Crystal, Symmetry, Case, lab value, Theory, Remark, Magnetic moment per atom [Bohr magnetons per atom]
tetragonal SrRuO3, No. 140, -, "SrRuO3 (orthorhombic perovskite, Pnma): saturation moment per atom 0.32 μB (single crystal, magnetization)", DFT (LDA), -, 0.3
MnGeCl6, R3, "sheet, 1 layer", -, DFT (LDA), -, 0.6
orthorhombic Fe4Ni, No. 69, -, Fe0.8Ni0.2 (alloy): saturation moment per atom 2.22 μB, DFT-PBEsol, -, 1.9
tetragonal BaMn2P2(101) surface, No. 139, 7.2 Å thick layer, -, DFT-PBEsol, -, 0.8
ZnGeFe4O8, F-43m, -, -, RPBE, -, 1.3
trigonal Mn9Ag2IrN3, No. 164, -, -, DFT (r2SCAN), -, 2.2
monoclinic VSnSe4, No. 12, "2D sheet, thickness of 2 layers", -, PBE+D3(BJ), -, 0.1
NiAs-type FeTe(10-10) surface, -, 3.6 Å thick layer, -, DFT (LDA), -, 1.2
tetragonal Eu2STe, No. 123, -, -, DFT-PBE, -, 3.5
monoclinic Mg2MnB6(001) surface, No. 12, 12.4 Å thick layer, -, DFT-PBE, -, 0.3
CoFe, Cmmm, "(100) surface, 6.9 Å film", -, WC, -, 2.2
tetragonal MnAu2(001) surface, No. 139, 13.0 Å thick layer, -, DFT-PBEsol, -, 1.4
Fe5CoRhPd3, P4mm, -, -, r²SCAN+rVV10, -, 1.9
monoclinic CoCu2(110) surface, No. 12, 7.1 Å thick layer, -, DFT-PBEsol, -, 0.6
CdCl2-type NiI2, R-3m, -, -, DFT (LDA), not the ground state, 0.6
monoclinic Mg3CdMnZnO6, No. 8, -, -, DFT-PBEsol, -, 0.4
MnFePdSi, -, "film with its surfaces parallel to the (110) planes, ca. 8 Å thick, outermost iron exchanged for cobalt", -, DFT-PBEsol, -, 1.1
Fe2As, P4/nmm, "(100) surface, 8.9 Å film", -, DFT-PBE, -, 1.3
cubic VPtSi, No. 216, -, -, DFT-PBE, -, 0.3
full-Heusler Co2FeAl(110) surface, -, 8.0 Å thick layer, -, DFT-PBEsol, -, 1.2
hexagonal NiFe(11-20) surface, No. 187, 7.4 Å thick layer, -, DFT (LDA), -, 1.7
CoRh2O4, Fd-3m, -, -, DFT-PBEsol, -, 0.4
L21 CrFe2Al(110) surface, -, 4.0 Å thick layer, -, DFT-PBE, doubtful, 0.5
HfZrCrN3, I4mm, "(110) surface, 9.0 Å film", -, DFT-PBE, -, 0.5
rhombohedral CoF3(10-10) surface, No. 167, 5.9 Å thick layer, -, PBE+U, not the ground state, 1.0
Ni, -, "film with its surfaces parallel to the (111) planes, thickness: approx. 14 Å", -, AM05, -, 0.7
Fe2O3, R-3c, "(0001) surface, 4.4 Å film", -, DFT-PBEsol, doubtful, 0.3
tetragonal HfCoNiSi2(100) surface, No. 119, 5.5 Å thick layer, -, DFT-PBE, -, 0.0
monoclinic Mn2AlSb(100) surface, No. 4, 14.8 Å thick layer, -, DFT-PBE, -, 1.2
CoNiSi2, Pmm2, "(110) surface, 6.6 Å film", -, DFT-PBE, doubtful, 0.1
hexagonal FeCo5(11-20) surface, No. 187, 7.4 Å thick layer, -, DFT-PBEsol, -, 1.9
cubic Fe3Ge, No. 221, -, "saturation moment per atom 1.65 μB (cubic L1_2 (ε1), 0 K)", WC, -, 1.6